Formula  Symmetry  Method  Atomic volume [Å^3/atom]  measured
AlBNAs  P-6m2, No. 187  PBE+D3(BJ)  15  -
Bi6Te5Se  P3m1, No. 156  PBE+D3(BJ)  33  -
PbCl2-type BaBr2  -  PET-OMat-S (machine-learned potential)  36  volume 33.90 Å³/atom (diffraction)
ordered Si0.75Ge0.25  P-4m2, No. 115  DFT-r2SCAN  21  -
NbW3Se8  Pmm2, No. 25  r2SCAN+D3(BJ)  21  -
MoTe2  Pa-3, No. 205  DFT-PBE  26  MoTe2 (P63/mmc): volume 24.96 Å³/atom (diffraction)
CrB-type CaSi  Cmcm, No. 63  DFT-PBEsol  23  volume 24.22 Å³/atom (diffraction)
NbWMo  Fmm2  PET-OMAD-S (machine-learned potential)  16  -
Mg2SnZrO6  I4/m  DFT-r2SCAN  12  -
Li2FeNi3O8  R-3m, No. 166  MACE-MPA-0 (machine-learned potential)  10  -
Y2Hf2ZrTi3  Fmm2  PET-OMat-S (machine-learned potential)  23  -
NaGaS2  I-42d, No. 122  PET-MAD-S 1.6 (machine-learned potential)  23  -
PdZnAl  F-43m  MACE-MPA-0 (machine-learned potential)  18  -
TiVO4  P21/m  SevenNet-l3i5 (machine-learned potential)  17  -
AlB2-type HfB2  P6/mmm  SevenNet-0 (machine-learned potential)  10  volume 9.90 Å³/atom (diffraction)
orthorhombic tridymite (SiO2)  C2221, No. 20  Tersoff (force field)  16  volume 15.08 Å³/atom (diffraction)
SnGe2S3Se3  P31m, No. 157  PET-MAD-S 1.6+D3(BJ) (machine-learned potential)  22  -
Ag3Al  Pmmn, No. 59  DFT-r2SCAN  17  -
ordered CdS0.5Te0.5  P-4m2, No. 115  PET-OMat-S+D3(BJ) (machine-learned potential)  30  -
NaPb  P4/mmm  DFT-PBEsol  27  NaPb (I41/acd): volume 31.04 Å³/atom (diffraction)
Hf2Si2SeS  P4mm  DFT-r2SCAN  18  -
ordered Sc0.5Al0.25In0.25N  P2/m, No. 10  MACE-MPA-0 (machine-learned potential)  11  -
RuPtGeSi  P21, No. 4  DFT-r2SCAN  14  -
Hg3Zn2SeTe4  Cm  Stillinger-Weber (force field)  30  -
Ga2BAl3N6  P31m, No. 157  DFT-PBEsol  10  -
rock-salt PbSe  Fm-3m, No. 225  PET-MAD-S 1.6 (machine-learned potential)  30  volume 28.67 Å³/atom (298 K, diffraction)
LaNi2P2  I4/mmm, No. 139  DFT-PBE  16  volume 15.47 Å³/atom (diffraction)
BaCa2F6  C2/m, No. 12  DFT (LDA)  15  -
chalcopyrite ZnSnAs2  -  DFT-r2SCAN  25  volume 25.04 Å³/atom (diffraction)
InGaBAlP4  Pm, No. 6  PET-MAD-S 1.6 (machine-learned potential)  19  -
ordered Al0.5InGa0.5O3  R3, No. 146  DFT-PBEsol  11  -
Ga4Al4N4AsP3  R3m, No. 160  DFT-PBE  16  -